{"formula": "Cd5 S1 Te4", "sg": "R3m", "xc": "r2SCAN meta-GGA", "ΔE_f [eV atom⁻¹]": -0.6}
{"formula": "B1 C2 Pt2", "sg": "I4/mmm", "xc": "SevenNet-l3i5 (machine-learned potential)", "ΔE_f [eV atom⁻¹]": 0.9}
{"formula": "RbNaGeF6", "sg": "P3m1", "xc": "DFT (PBE)", "ΔE_f [eV atom⁻¹]": -2.7}
{"formula": "Al1 N3 Sc1 Y1", "sg": "Imm2", "xc": "optB88-vdW", "ΔE_f [eV atom⁻¹]": -1.7}
{"formula": "MoSiC2", "sg": "R3m", "xc": "TPSS", "remark": "doubtful: it includes the strain energy of another functional's geometry", "ΔE_f [eV atom⁻¹]": 0.2}
{"formula": "Hf1 O6 Pb2 Ti1", "sg": "Amm2", "xc": "DFT (PBEsol)", "ΔE_f [eV atom⁻¹]": -2.4}
{"formula": "InGe2N", "sg": "P63/mmc", "xc": "DFT (PBE)", "ΔE_f [eV atom⁻¹]": 0.4}
{"formula": "β-Pt₂Si", "xc": "DFT-LDA", "remark": "doubtful: it includes the strain energy of another functional's geometry", "ΔE_f [eV atom⁻¹]": -0.7, "measured": "Pt2Si (I4/mmm): formation enthalpy = -190 kJ/mol, or -0.64 eV/atom (298.15 K, calorimetry)"}
{"formula": "C12 Li1 Zn1", "sg": "P6/mmm", "xc": "DFT (PBE)", "ΔE_f [eV atom⁻¹]": 0.0}
{"formula": "Cd6 S1 Se4 Te1", "sg": "P3m1", "xc": "AM05", "remark": "doubtful: it includes the strain energy of another functional's geometry", "ΔE_f [eV atom⁻¹]": -0.5}
{"formula": "Se2 Ta1", "sg": "C2/m", "xc": "PET-OMAD-S (machine-learned potential)", "remark": "doubtful: it includes the strain energy of another functional's geometry", "ΔE_f [eV atom⁻¹]": -0.8}
{"formula": "Al1 As1 In1 P1", "sg": "P3m1", "xc": "DFT (PBE)", "ΔE_f [eV atom⁻¹]": -0.4}
{"formula": "W4S2Se3Te3", "sg": "P3m1", "xc": "PET-OMat-S (machine-learned potential)", "remark": "doubtful: it includes the strain energy of another functional's geometry", "ΔE_f [eV atom⁻¹]": -0.4}
{"formula": "Cl1 F1 Sr1", "sg": "P4/nmm", "xc": "DFT-LDA", "ΔE_f [eV atom⁻¹]": -3.5}
{"formula": "Hf1 O6 Sr2 Ta1", "sg": "P4/mmm", "xc": "DFT (PBE)", "ΔE_f [eV atom⁻¹]": -3.1}
{"formula": "Hf1 Si4 Ti2 V1", "sg": "Pmm2", "xc": "r2SCAN meta-GGA", "ΔE_f [eV atom⁻¹]": -0.4}